When Bi2O2Se (I4/mmm) is measured, the hole mass is 0.3 m_e (single crystal, transverse, ARPES).
Task: estimate the HISS+SOC result for tetragonal Bi2O2Se [I4/mmm, No. 139].
Answer: calculated E_g^dir 1.764 eV and hole conductivity effective mass (directional harmonic mean) 0.449 m_0